r2SCAN+rVV10 predicts that monoclinic N2O4 (nitrogen tetroxide) (space group P21/c, no. 14) has a mean atomic volume of 12.2 Å^3/atom. When it is measured, the volume is 13.54 Å³/atom (228 K, diffraction).
r2SCAN meta-GGA gives monoclinic Ta3Ca2KO10 (space group P21/m, no. 11) a mean atomic volume of 13.9 Å^3/atom.
r2SCAN meta-GGA gives triclinic Zr9Hf3O23 (space group P1, no. 1) a mean atomic volume of 12.0 Å^3/atom.
r2SCAN+rVV10 gives trigonal Sn2Sc9N8 (space group P-3m1, no. 164) a mean atomic volume of 13.2 Å^3/atom.
r2SCAN meta-GGA gives trigonal Ti3Te2O12 (space group P312, no. 149) a mean atomic volume of 11.4 Å^3/atom.
r2SCAN meta-GGA gives CaFe2O4-type La2BaO4 a mean atomic volume of 17.9 Å^3/atom.
r2SCAN meta-GGA predicts that tetragonal PaNTe (space group P4/nmm, no. 129) has a mean atomic volume of 22.9 Å^3/atom.
r2SCAN meta-GGA gives trigonal Y2Pm2O5Se (space group P-3m1, no. 164) a mean atomic volume of 16.1 Å^3/atom.
r2SCAN+rVV10 gives triclinic K2S3O10 (space group P-1, no. 2) a mean atomic volume of 15.0 Å^3/atom.
r2SCAN meta-GGA predicts that orthorhombic SiC (silicon carbide) (space group Pbam, no. 55) has a mean atomic volume of 10.4 Å^3/atom. Measurements on SiC (R3m) find a volume of 10.35 Å³/atom (diffraction).
r2SCAN+rVV10 gives monoclinic SnK3BS5 (space group Cm, no. 8) a mean atomic volume of 28.3 Å^3/atom.
r2SCAN+rVV10 predicts that monoclinic Sn2Bi2Se5 (space group P21/m, no. 11) has a mean atomic volume of 28.0 Å^3/atom.
HSE06 hybrid DFT gives orthorhombic Bi2Sr2O7 (space group Imma, no. 74) a mean atomic volume of 15.0 Å^3/atom.
r2SCAN meta-GGA predicts that Y4GaTe3 (space group P4122) has a mean atomic volume of 28.9 Å^3/atom.
HSEsol gives cubic MgKBO3 (space group P213, no. 198) a mean atomic volume of 12.9 Å^3/atom. As measured, it has a volume of 13.30 Å³/atom (295 K, diffraction).
r2SCAN+rVV10 gives orthorhombic AlNbCs4As4 (space group I222, no. 23) a mean atomic volume of 36.2 Å^3/atom.
HSEsol gives triclinic GaZn15Mg15KTe32 (space group P1, no. 1) a mean atomic volume of 31.0 Å^3/atom.
r2SCAN meta-GGA gives hexagonal CuFeVB6 (space group P63/mmc, no. 194) a mean atomic volume of 8.0 Å^3/atom.
HSE06 hybrid DFT predicts that monoclinic W6OsTiBa16O40 (space group Cm, no. 8) has a mean atomic volume of 15.4 Å^3/atom.
r2SCAN meta-GGA predicts that tetragonal Al2W4BaB4 (space group I-42m, no. 121) has a mean atomic volume of 17.1 Å^3/atom.
r2SCAN+rVV10 predicts that 2H-TaS2 (space group P63/mmc) has a mean atomic volume of 19.7 Å^3/atom. In the lab, it shows a volume of 19.18 Å³/atom (diffraction).
r2SCAN meta-GGA gives orthorhombic Ge2Si (space group Pmma, no. 51) a mean atomic volume of 21.9 Å^3/atom.
r2SCAN meta-GGA predicts that La4MgSb5 (space group I4/m) has a mean atomic volume of 34.1 Å^3/atom.
r2SCAN meta-GGA predicts that T′-phase neodymium cuprate has a mean atomic volume of 13.7 Å^3/atom. In the lab, it shows a volume of 13.57 Å³/atom (293 K, diffraction).
r2SCAN+rVV10 predicts that geversite (platinum diantimonide) has a mean atomic volume of 22.6 Å^3/atom. As measured, it has a volume of 22.28 Å³/atom (diffraction).
r2SCAN meta-GGA gives tetragonal ordered Ba0.2Ca0.8S (space group I4/mmm, no. 139) a mean atomic volume of 25.4 Å^3/atom.
r2SCAN+D4 gives trigonal Ge3Sb2Se6 (space group P3m1, no. 156) a mean atomic volume of 25.6 Å^3/atom.
r2SCAN meta-GGA gives orthorhombic Al8LaBa3 (space group Pmma, no. 51) a mean atomic volume of 26.4 Å^3/atom.
r2SCAN+U gives cubic V2PbO7 (space group Pa-3, no. 205) a mean atomic volume of 18.0 Å^3/atom.
r2SCAN meta-GGA gives Hf6O11F2 (space group P-1) a mean atomic volume of 11.6 Å^3/atom.
r2SCAN+U+rVV10 predicts that orthorhombic Li3VO4 (lithium orthovanadate) (space group Pmn21, no. 31) has a mean atomic volume of 10.3 Å^3/atom. In experiments on Li3VO4 (Pmn21), the volume is 10.65 Å³/atom (diffraction).
r2SCAN+rVV10 predicts that orthorhombic Si3Se2S4 (space group Ibam, no. 72) has a mean atomic volume of 25.5 Å^3/atom.